DFT results

formula & symmetry & system & theory & V/N [A^3/atom] & measured \\
\hline
YTeF & R$\bar{3}$m & - & DFT-r2SCAN & 24.5 & - \\
Al4NP2As & Pmm2 & -1% uniaxial strain along [001] & PET-MAD-S 1.6 (machine-learned potential) & 17.9 & - \\
TaNbCu3Al3 & P4mm & -3% biaxial strain in the (001) plane & DFT-HSE06 & 14.3 & - \\
SiS2 & P3221 & at 4.5 GPa & HISS & 19.4 & SiS2 (I-42d) at ambient pressure: volume = 21.34 Å³/atom (diffraction) \\
LaYTl2Te4 & P2/m & - & PET-MAD-S 1.6 (machine-learned potential) & 36.8 & - \\
CaGa$_{2}$As$_{2}$O$_{7}$ & R32 & - & DFT-r2SCAN & 15.2 & - \\
TaNiAl & Imma & - & DFT-PBEsol & 13.7 & - \\
YHSe$_{2}$ & Pmn2$_{1}$ & - & optB88-vdW & 24.3 & - \\
HgZn$_{4}$Se$_{2}$Te$_{3}$ & R3m & - & DFT-PBEsol & 26.9 & - \\
Ba2H2BrI & P4mm & - & PBEsol+D3(BJ) & 24.7 & - \\
rock-salt TiN & Fm-3m & +1.5% biaxial strain in the (001) plane & optPBE-vdW & 9.9 & unstrained TiN (Fm-3m): volume = 9.51 Å³/atom (diffraction) \\
Mg$_{4}$AlSn & P4/mmm & - & DFT (LDA) & 24.4 & - \\
K$_{4}$Na$_{3}$AgO$_{4}$ & I$\bar{4}$2m & - & MACE-MPA-0 (machine-learned potential) & 17.5 & - \\
TiIr$_{4}$Pt & F$\bar{4}$3m & - & DFT-PBEsol & 15.4 & - \\
ScGaAl$_{2}$N$_{4}$ & Pmm2 & - & r²SCAN+SOC & 11.6 & - \\
PtPd2In & P4/mmm & - & r²SCAN+SOC & 16.0 & - \\
Ir$_{2}$Ru & Immm & - & PET-OMAD-S (machine-learned potential) & 13.8 & - \\
Mg$_{5}$TeSe$_{4}$ & Immm & - & DFT-PBEsol & 21.3 & - \\
ScRu6P4 & P-6m2 & - & AM05 & 13.4 & - \\
Sc$_{3}$Tl$_{2}$InTe$_{6}$ & C2/m & - & PET-MAD-S 1.6 (machine-learned potential) & 31.3 & - \\
Cu$_{3}$O & P$\bar{3}$1m & external pressure of 3 GPa & DFT-r2SCAN & 10.5 & - \\
BeSO4 & I-4 & at 1.5 GPa & DFT-PBEsol & 11.3 & BeSO4 (I-4) at ambient pressure: volume = 11.59 Å³/atom (diffraction) \\
YAu$_{2}$Al & Fm$\bar{3}$m & - & PET-OMat-S (machine-learned potential) & 19.8 & - \\
Mg$_{4}$ZnS$_{3}$Se$_{2}$ & R3m & - & optPBE-vdW & 24.0 & - \\
BeHg2Te3 & Cmc21 & - & PET-OMat-S+D3(BJ) (machine-learned potential) & 29.8 & - \\
K$_{2}$Li$_{4}$AsSb & Pmm2 & - & HISS & 25.5 & - \\
La$_{2}$PtSn$_{3}$ & Imm2 & - & DFT-r2SCAN & 28.3 & - \\
PdGe & P213 & at 15 GPa & DFT-r2SCAN & 14.4 & PdGe (Pnma) at ambient pressure: volume = 15.75 Å³/atom (diffraction) \\
CaPb$_{3}$F$_{8}$ & Pm$\bar{3}$m & - & DFT-PBEsol & 16.1 & - \\
Hf$_{2}$C & P$\bar{3}$m1 & - & PET-MAD-S 1.6 (machine-learned potential) & 16.2 & - \\
BaCaMo4O8 & Amm2 & +1.2% uniaxial strain along [001] & DFT-HSE06 & 11.8 & - \\
TaIrGe & P$\bar{6}$m2 & - & DFT-HSE06 & 15.2 & - \\